How well do first-principles methods describe Pd20Sb7 (R-3)?

Density
- calculated, r2SCAN: 11.05 g/cm³
- calculated, r2SCAN+rVV10: 11.21 g/cm³
- measured: 11.3 g/cm³ (rhombohedral, X-ray diffraction)

Volume
- calculated, r2SCAN+rVV10: 16.35 Å³/atom
- calculated, r2SCAN: 16.59 Å³/atom
- measured: 16.22 Å³/atom (diffraction)